[TM] V₂SnO₆ (vanadium tin oxide) in P-31m, antiferromagnetic order between adjacent (0001) planes: density of states within about 0.4 eV of the Fermi level = 0.437 states/eV per atom, largest spin moment on one atom = 0.915 μB
[PET-OMAD-S (machine-learned potential)] TiMoPtSi₃ (titanium molybdenum platinum silicide) in Amm2, uniaxial strain ε = +2.4% along [001]: volume = 14 Å³ per atom
[DFT-r2SCAN] Fe₃O₄ (ferrosoferric oxide) in Cmcm (remark: not the ground state): lattice constant a = 2.869 Å, lattice constant b = 9.676 Å, lattice constant c = 9.855 Å, density = 5.622 g/cm³, mean distance to the nearest neighbour = 2.027 Å, shortest distance from Fe to its first shell of neighbours = 1.990 Å; vs experimental value: Fe3O4 (Fd-3m): density = 5.18 g/cm³ (298 K)
[r2SCAN+D3(BJ)] C₅H₅Br₅ in P2₁/c: lattice constant a = 10.63 Å, lattice constant b = 8.400 Å, lattice constant c = 11.18 Å, density = 3.150 g/cm³, mean distance to the nearest neighbour = 1.378 Å, β of the conventional cell = 101.0 °; vs experimental value: a = 10.635, b = 8.46, c = 11.203 Å (single crystal, 150 K, single-crystal X-ray diffraction, on the paper's own axes)
[DFT-r2SCAN] K₂AgAsSeS₃ in Cm: formation energy = -0.7 eV per atom
[DFT-PBEsol] SrBiSeS in R3m: density of states within about 0.2 eV of the Fermi level = 0.522 states/eV per atom, mean Fermi velocity = 4.363 10⁵ m/s
[HSE06+D3] C₄H₁₂F₄O₂S₂Sn₂ in P-1: volume = 12 Å³ per atom; vs experimental value: volume = 11.90 Å³/atom (100 K, diffraction)
[TM] Hf₂Ti₂Cr₃N₇ (hafnium titanium chromium nitride) in R3m, at 3 GPa: density of states within about 0.4 eV of the Fermi level = 0.279 states/eV per atom, spin polarisation near the Fermi level = -39.90 %, largest spin moment on one atom = 2.223 μB
[SCAN+rVV10] MgYIr₄ intermetallic in F-43m: volume = 16 Å³ per atom
[SCAN0] CsMg3ZnPAs2 in Pmm2: calculated smallest direct gap = 2.686 eV, median energy of the optical transitions = 5.732 eV
[r2SCAN+rVV10] Cd₃STe₂ in Imm2: volume = 31 Å³ per atom
[HSE06+D3] TiSn₃SSe₇ in P3m1, ε_biax = -0.75% in the (0001) plane: calculated band gap = 0.7 eV
[DFT-r2SCAN] Pb₂SnHg₂S₅ (lead tin mercury sulfide) in R3m (remark: doubtful: the gap is so narrow that the bands may be crossed or inverted): calculated smallest direct gap = 0.651 eV
[DFT-PBEsol] HfSiTe (hafnium silicon telluride) in P4/nmm: bulk modulus = 57 GPa
[DFT-r2SCAN] Hg₂PoTe in P4/mmm, uniaxial strain ε = +2% along [110]: lowest optical phonon at the zone centre (negative if imaginary) = 15.85 cm⁻¹
[BEEF-vdW] TaRuCo₂ intermetallic in P4/mmm, +2.4% strain along [100], no Poisson relaxation (remark: without LO-TO splitting): highest zone-center phonon = 222 cm⁻¹
[DFT-HSE06] Ni₃Sn₂Sb (nickel tin antimonide) in P4/mmm (remark: doubtful): density of states within about 0.2 eV of the Fermi level = 0.249 states/eV per atom
[SevenNet-0 (machine-learned potential)] Zr₆PdBi₂ intermetallic in P-62m (remark: without LO-TO splitting): highest zone-center phonon = 180 cm⁻¹
[PBEsol+DMFT] Zr3TiAs4 in P3m1, at 7.5 GPa: largest lasting moment of a d shell in the paramagnet = 0.116 μB, largest instantaneous moment of a d shell = 1.613 μB, mass enhancement of the quasiparticles = 1.063
[optPBE-vdW] NaCrSe₂ (sodium chromium selenide) in P-3m1: magnetic moment = 0.8 μB per atom; vs experimental value: NaCrSe2 (R-3m): saturation moment per atom = 0.75 μB (single crystal, in a saturating field, 2 K, SQUID magnetometry)
[DFT-HSE06] GePb₈C₃ in P3m1, ε_biax = -1% in the (0001) plane: calculated band gap = 0.0 eV
[DFT-r2SCAN] BaSe in P63/mmc: hole mass (harmonic mean over directions) = 0.535 m_e
[MS-PBEl] Ti₃O (titanium oxide) in R32, at 6 GPa: density of states within about 0.4 eV of the Fermi level = 0.657 states/eV per atom
[DFT (LDA)] La₂N (lanthanum nitride) in P6₃mc: density of states within about 0.2 eV of the Fermi level = 0.942 states/eV per atom
[DFT-PBEsol] Zr₃MnPd₄ intermetallic in P4/mmm, same cell size and shape as Ti₃MnPd₄: mean distance to the nearest neighbour = 2.644 Å, mean distance from the Zr site to its first shell of neighbours = 2.784 Å
[SevenNet-0 (machine-learned potential)] Ba₂UZnO₆ (barium uranium zinc oxide) in Fm-3m, ε_biax = +1.5% in the (001) plane: volume = 15 Å³ per atom
[DFT-r2SCAN] fcc gold, ε_biax = +1.5% in the (111) plane: density of states within about 0.2 eV of the Fermi level = 0.271 states/eV per atom, mean Fermi velocity = 14.25 10⁵ m/s, mean in-plane stress, positive in tension = 1.145 GPa
[PET-OMAD-S (machine-learned potential)] Cd₃Mg₂Te₅ (cadmium magnesium telluride) in R3m, (0001) in-plane biaxial strain of +2.4%, no out-of-plane cell relaxation: energy relative to the unstrained cell = 10.11 meV/atom, mean in-plane stress, positive in tension = 1.899 GPa
[HSE06+D3] hexachlorobenzene (perchlorobenzene), ε_biax = -0.5% in the (100) plane (remark: doubtful): electron effective mass = 3.77 electron masses
[vdW-DF-cx] Sr₂LaRuO₆ (strontium lanthanum ruthenium oxide) in P-1, same cell size and shape as Ba₂LaRuO₆: magnetic moment = 0.3 μB per atom
[DFT-HSE06] Be₈HfTi₃ intermetallic in Fmmm: calculated band gap = 0.0 eV
[DFT-HSE06] La₂AgSi (lanthanum silver silicide) in Fm-3m (remark: doubtful: differences from other cells or methods may come from unequal k-meshes, smearings or other settings): shear modulus (Hill average) = 25.95 GPa, Young's modulus (Hill average) = 68.22 GPa, elastic constant C11 = 90.35 GPa, elastic constant C12 = 46.83 GPa, elastic constant C44 = 29.19 GPa